DFT results

Q: What does r²SCAN+rVV10 give for hexagonal Na3SeS2 in P-62m, hexagonal?
A: The volume is 23.1 Å³ per atom.

Experimentally, LiMnBO3 (P-6) has a volume of 10.11 Å³/atom (diffraction).
Q: What does r²SCAN give for hexagonal lithium manganese borate?
A: The volume is 10.0 Å³ per atom.

In experiments on Rb3As7 (P21/c), the volume is 33.38 Å³/atom (diffraction).
Task: estimate the r²SCAN+rVV10 result for monoclinic Rb3As7 in P2_1/m, monoclinic.
Answer: volume 34.4 Å³ per atom

Task: estimate the r²SCAN result for K2ZnS2 in Ibam.
Answer: volume 26.2 Å³ per atom

Task: estimate the r²SCAN result for cubic RhMnP in F-43m, cubic.
Answer: volume 15.2 Å³ per atom

Task: estimate the r²SCAN+U result for orthorhombic Mn3Ca4O8 in F222, orthorhombic.
Answer: volume 12.5 Å³ per atom

Task: estimate the r²SCAN result for tetragonal Sn3Ni2Y12 in I4/mmm, tetragonal.
Answer: volume 27.8 Å³ per atom

Experiment gives CuI (F-43m) a volume of 29.08 Å³/atom (diffraction).
Q: What does vdW-DF-cx give for NaCl-type copper(I) iodide?
A: The volume is 22.4 Å³ per atom.

Q: What does r²SCAN+rVV10 give for trigonal ZrGaTe in P-3m1, trigonal?
A: The volume is 24.2 Å³ per atom.

Task: estimate the r²SCANh result for trigonal Hf2Ba3GeO9 in P-3m1, trigonal.
Answer: volume 13.5 Å³ per atom

Task: estimate the r²SCAN result for KIr4Ge2 in Cmmm (no spin).
Answer: volume 19.3 Å³ per atom

In the lab, FeO2 (P1) shows a volume of 14.21 Å³/atom (diffraction).
Task: estimate the r²SCAN result for monoclinic iron dioxide in P2/c, monoclinic.
Answer: volume 9.3 Å³ per atom

Task: estimate the r²SCAN result for orthorhombic ScNa2F5 in Cmcm, orthorhombic.
Answer: volume 15.6 Å³ per atom

Q: What does r²SCAN+rVV10 give for monoclinic Cs2PaO2F5 in C2/c, monoclinic?
A: The volume is 18.4 Å³ per atom.

Task: estimate the GGA-PBE result for Li11Mn2O7 in P1.
Answer: volume 9.8 Å³ per atom

Task: estimate the r²SCAN result for orthorhombic AlMnMg in Imma, orthorhombic.
Answer: volume 17.2 Å³ per atom

Task: estimate the r²SCAN result for orthorhombic CoScB2 in Pnma, orthorhombic.
Answer: volume 10.0 Å³ per atom

Task: estimate the r²SCAN+rVV10 result for orthorhombic potassium tetrabromoaluminate in Pnna, orthorhombic.
Answer: volume 32.5 Å³ per atom

Q: What does r²SCAN give for Ba2BiF in C2/c?
A: The volume is 35.6 Å³ per atom.

Task: estimate the r²SCAN result for SrAlBO4 in P63.
Answer: volume 11.8 Å³ per atom

Task: estimate the r²SCAN result for tetragonal MnLi2Te2 in P-42m, tetragonal.
Answer: volume 26.4 Å³ per atom

Q: What does r²SCAN+rVV10 give for rhombohedral Th12Gd4Ba4As19 in R3m, rhombohedral?
A: The volume is 28.8 Å³ per atom.

Q: What does GGA-PBE give for cubic Be2IrTi in Fm-3m, cubic?
A: The volume is 11.4 Å³ per atom.

Task: estimate the GGA-PBE result for tetragonal Au2Mg2U in I4/mmm, tetragonal.
Answer: volume 22.0 Å³ per atom

Q: What does r²SCAN give for hexagonal Ta2Zr2B15 in P-6m2, hexagonal?
A: The volume is 8.7 Å³ per atom.

Task: estimate the r²SCAN result for HfVCN in P4/nmm.
Answer: volume 10.6 Å³ per atom

Task: estimate the r²SCAN result for monoclinic Sn4AuCs5 in Cc, monoclinic.
Answer: volume 52.8 Å³ per atom

Task: estimate the HSEsol result for tetragonal AgRbCl3 in I4/mmm, tetragonal.
Answer: volume 26.2 Å³ per atom

Q: What does r²SCAN give for Y2AuBi in I4/mmm?
A: The volume is 25.9 Å³ per atom.

In experiments on EuLiH3 (Pm-3m), the volume is 10.87 Å³/atom (diffraction).
Q: What does r²SCAN+rVV10 give for perovskite EuLiH3?
A: The volume is 10.2 Å³ per atom.

Q: What does HSE give for rhombohedral BaRb2As2 in R3m, rhombohedral?
A: The volume is 39.1 Å³ per atom.

As measured, CsAlCl4 (Pnma) has a volume of 32.35 Å³/atom (diffraction).
Task: estimate the r²SCAN+rVV10 result for tetragonal cesium tetrachloroaluminate in I-4, tetragonal.
Answer: volume 29.2 Å³ per atom